First-principles data

When rhombohedral F6MoRb (#148) is calculated with HSE03, the magnetization M is 0.12 μB/atom.
When Fe3Ge (Fm-3m) is measured, the saturation moment per atom is 1.323 μB (saturation magnetisation). We ran HISS on Fe3Ge (Fm-3m) (remark: doubtful: the run may have ended in a false, metastable or unconverged electronic or spin state) and found that its magnetization M is 2.23 μB/atom.
When rutile VO2 (P42/mnm) (at 2.5 GPa) is calculated with r2SCAN meta-GGA, the magnetization M is 0.33 μB/atom.
When orthorhombic CoMnNi4 (#25) (at 20 GPa) is calculated with vdW-DF2, the magnetization M is 0.84 μB/atom.